Calculated properties

NaBaP (P-62m) by PBE → calculated Eg^dir 0.832 eV
CdHgSeTe (No. 156), (11-20) surface, film 9.1 angstroms in thickness by WC → calculated Eg^dir 1.095 eV
Li2TaNbO6 (No. 38) by HSE06@PBE → calculated Eg^dir 5.459 eV
Bi2Sb2Se3Te3 (No. 8) by r2SCAN+rVV10 → calculated Eg^dir 0.307 eV
Ag3PS4 (No. 31), (100) surface, film 3.8 angstroms in thickness by PBE → calculated Eg^dir 1.878 eV; vs measured: bulk Ag3PS4 (Pmn21): band gap = 2.43 eV (powder, diffuse reflectance)
GeBi2Te4 (No. 166), 2D form, 1-layer by HSE06 → calculated Eg^dir 1.510 eV; vs measured: bulk GeBi2Te4 (R-3m): band gap = 0.2 eV
α-SnSe (No. 62) by PBEsol → calculated Eg^dir 0.686 eV; vs measured: smallest direct gap = 1.06 eV (orthorhombic layered, single crystal, 300 K, spectroscopic ellipsometry)
anatase-type ZrO2, (001) surface, film 8.1 angstroms in thickness by HSE06@PBE → calculated Eg^dir 5.351 eV; vs measured: bulk ZrO2 (monoclinic, P21/c): smallest direct gap = 5.3 eV (electron energy loss spectroscopy)
SnGe2SeTe2 (No. 156), (11-20) surface, film 6.3 angstroms in thickness by PBE → calculated Eg^dir 0.614 eV
ordered In0.5Ga0.5As (No. 31), (100) surface, film 8.3 angstroms in thickness by r²SCAN → calculated Eg^dir 1.612 eV; vs measured: In0.5Ga0.5As (alloy, F-43m): band gap = 0.72 eV (polycrystal, 300 K, direct, n = 5e16 to 2.5e18 cm-3, photoconductivity)
CuCl, slab cut parallel to the (110) plane, thickness of about 9 Å, with substitution of the outermost Cl by Br by HSE06 → calculated Eg^dir 2.561 eV
InGaPAs (R3m) by HSE06@PBE → calculated Eg^dir 0.737 eV
ZnGa2S4 (No. 121), (101) surface, film 18.6 angstroms in thickness by GLLB-SC → calculated Eg^dir 3.622 eV
PbSO3 (No. 11), (010) surface, film 5.3 angstroms in thickness by HSE06@PBE → calculated Eg^dir 4.518 eV
SrCaSi (No. 62) by HSE06@PBE → calculated Eg^dir 0.847 eV
ZnSe, (110) surface, film 6.0 angstroms in thickness by rev-vdW-DF2 → calculated Eg^dir 1.865 eV; vs measured: bulk ZnSe (F-43m): band gap = 2.82 eV
SnSO4 (No. 62), 2D form, 2-layer by r2SCAN+rVV10 → calculated Eg^dir 4.234 eV
PbBr2 (P42/mnm), (100) surface, 7.0 Å film by HSE06@PBE (remark: doubtful: the step to a band edge, which was taken from another method's bands, may not hold here) → calculated Eg^dir 4.058 eV; vs measured: bulk PbBr2 (Pnma): band gap = 4.1 eV (8 K, two-photon excitation spectroscopy)
Hg2ZnSeTe2 (I-4m2), (100) surface, 9.0 Å film by LDA → calculated Eg^dir 0.846 eV
K2PtC2 (No. 164), (11-20) surface, film 10.2 angstroms in thickness by HSE06@PBE → calculated Eg^dir 1.425 eV
alpha-Mg3Bi2 (No. 164), (11-20) surface, film 4.7 angstroms in thickness by HSE03 → calculated Eg^dir 1.261 eV
ordered Cd0.8Zn0.2Te (No. 44) by r²SCAN → calculated Eg^dir 1.126 eV; vs measured: Cd0.8Zn0.2Te (alloy, F-43m): optical gap = 1.57 eV (300 K, transmission cut-on energy, optical transmission)
ordered InSe0.5S0.5 (No. 156) by LDA → calculated Eg^dir 0.254 eV
rock-salt RbF (No. 225), (001) surface, film 16.8 angstroms in thickness by HSE06@PBE → calculated Eg^dir 6.874 eV; vs measured: bulk RbF (Fm-3m): band gap = 10.0 eV (approximate value)
t-HfO2, (100) surface, film 5.3 angstroms in thickness by PBE0@PBE → calculated Eg^dir 4.860 eV; vs measured: bulk HfO2 (monoclinic, P21/c): smallest direct gap = 5.61 eV (powder, 300 K, diffuse reflectance)
ordered HfSe0.75S1.25 (No. 8) by r2SCAN+rVV10 → calculated Eg^dir 0.968 eV
TiSiC2 (No. 156), (11-20) surface, film 8.1 angstroms in thickness by HSE06 → calculated Eg^dir 1.899 eV
orthorhombic ZnSiN2 (Pna21), (100) surface, 7.9 Å film by HSE06@PBE → calculated Eg^dir 3.442 eV
MgCd2Se3 (P63mc) by revPBE → calculated Eg^dir 1.105 eV
YCl3 (No. 12), 2D form, 2-layer by HSE06@PBE → calculated Eg^dir 6.434 eV
Ge (No. 96), (001) surface, d_slab = 10.7 Å, hydrogen termination by HSE06 → calculated Eg^dir 1.737 eV
CsCNO (No. 62), (100) surface, film 11.7 angstroms in thickness by PBE → calculated Eg^dir 4.739 eV